Calculated properties

- tungsten sulfide (WS2), free-standing 2D crystal, +1% biaxial strain in its plane: DFT-PBE strain-induced change in total energy 3.004 meV atom⁻¹, mean normal membrane stress (tension positive) 1.702 N/m
- monoclinic SnGeSi10 [Cm, no. 8]: DFT (LDA) calculated lowest direct bandgap 0.261 eV
- orthorhombic Ga4As3Bi [Pmm2, no. 25]: DFT (r2SCAN) maximum first-shell As–neighbour separation r_max 2.494 Å
- hexagonal tantalum niobium nitride (TaNbN2) [P-62m, no. 189], +3% shear strain between [1-100] and [0001]: DFT-PBE mean nearest-neighbour distance 2.208 Å, shortest N nearest-neighbour distance 2.207 Å, maximum first-shell N–neighbour separation r_max 2.268 Å
- orthorhombic BaB2C6 [Amm2, no. 38]: PET-OMat-S (machine-learned potential) E_f -0.2 eV atom⁻¹
- tetragonal barium strontium niobium oxide (BaSrNb2O6) [P4/mmm, no. 123], +3% biaxial strain in the (100) plane: DFT-PBE c-axis length 8.414 Å, crystallographic density Dx 5.866 g/cm3, mean nearest-neighbour distance 2.230 Å, shortest O nearest-neighbour distance 2.020 Å, maximum first-shell O–neighbour separation r_max 2.142 Å, lattice strain perpendicular to the (100) planes -1.410 %
- Sr2CoReO6 [I4/m]: DFT-PBE (remark: not the ground state) unit-cell edge length a 5.582 Å, c-axis length 8.019 Å, crystallographic density Dx 6.864 g/cm3, mean nearest-neighbour distance 2.076 Å [experimental value: a = 5.566, c = 7.951 Å (rock-salt-ordered double perovskite)]
- CuAu-ordered Ga2AsP: GW (G0W0@PBE) calculated band gap 1.7 eV [experimental value: GaP0.5As0.5 (alloy, F-43m): band gap 2.05 eV]
- rutile (TiO2), +1% biaxial strain in the (001) plane, other dimensions held: DFT-PBEsol (remark: without LO-TO splitting) ω_max(Γ) 772 cm-1 [experimental value: unstrained TiO2 (P42/mnm): highest zone-centre phonon 828 cm⁻¹ (300 K, polarised Raman)]
- rhombohedral calcium tungsten oxide (Ca3WO6) [R-3, no. 148], +1% biaxial strain in the (0001) plane: DFT (r2SCAN) calculated lowest direct bandgap 3.729 eV
- MoTe2 [P21/m], +2% biaxial strain in the (001) plane: PBE+D3(BJ) unit-cell edge length a 6.462 Å, unit cell dimension b 3.539 Å, c-axis length 13.02 Å, crystallographic density Dx 7.852 g/cm3, mean nearest-neighbour distance 2.733 Å, shortest Te nearest-neighbour distance 2.698 Å [experimental value: MoTe2 (monoclinic 1T', P21/m): a = 6.335, b = 3.471, c = 13.853 Å (powder, 300 K, X-ray pair distribution function refinement, on the paper's own axes); unstrained MoTe2 (β, monoclinic, P21/m): density 7.67 g/cm³]
- trigonal silver lithium fluoride (Ag5LiF6) [P-3m1, no. 164], -1% biaxial strain in the (0001) plane: DFT-PBE unit-cell edge length a 3.111 Å, c-axis length 19.57 Å, crystallographic density Dx 6.684 g/cm3, mean nearest-neighbour distance 2.395 Å, shortest Ag nearest-neighbour distance 2.492 Å, maximum first-shell Ag–neighbour separation r_max 2.522 Å
- trigonal AlB3N2P2 [P3m1, no. 156], at 1 GPa: GFN1-xTB (tight binding) DOS near EF (about ±0.2 eV) 0.116 states/eV per atom
- β-Ge3N4, +2% biaxial strain in the (0001) plane: HSE06@PBE calculated band gap 3.1 eV
- orthorhombic Nb3W4Mo intermetallic [Cmm2, no. 35]: LAK DOS near EF (about ±0.2 eV) 0.606 states/eV per atom
- tetragonal Ga2NAs [P-4m2, no. 115]: rSCAN (remark: doubtful: it includes the strain energy of another functional's geometry) total-energy difference E − E_Pmn21 103.1 meV atom⁻¹